DFT results

| crystal | space group | system | theory | volume [Å³/atom] | lab value |
|---|---|---|---|---|---|
| LuCaC4 | I4_1/amd | - | DFT-r2SCAN | 13.9 | - |
| SrLi4Sb2 | R-3m | - | DFT-r2SCAN | 23.4 | - |
| Pb2AgCaO6 | Cmmm | - | DFT-r2SCAN | 14.4 | - |
| Ga3SbO7 | R-3c | - | DFT-r2SCAN | 11.1 | - |
| NiLaSb3 | I4mm | - | DFT-r2SCAN | 25.8 | NiLaSb3 (Pbcm): volume = 24.38 Å³/atom (298 K, diffraction) |
| PdNiLu2 | Fm-3m | - | DFT-r2SCAN | 18.8 | - |
| Nb4LaKO12 | Pccm | - | DFT-r2SCAN | 13.8 | - |
| CuKOF2 | P4/mmm | - | DFT-r2SCAN | 12.5 | - |
| SiICl | P2_1/m | - | HSE06+D3 | 31.6 | - |
| BeOHF | Cc | - | DFT-r2SCAN | 8.7 | - |
| Li2MgZrO4 | Imm2 | - | DFT-r2SCAN | 9.9 | - |
| MgRh2O4 | Pnma | no spin | DFT-r2SCAN | 10.7 | MgRh2O4 (Fd-3m): volume = 11.08 Å³/atom (diffraction) |
| LiSbO2 | C2/c | - | r²SCAN+rVV10 | 15.0 | - |
| Al3CuP2S2 | Pmn2_1 | - | DFT-r2SCAN | 19.4 | - |
| Cu3Se8 | R-3 | - | DFT-r2SCAN | 20.6 | - |
| Ba2H3I | P-3m1 | - | r²SCAN+rVV10 | 23.2 | - |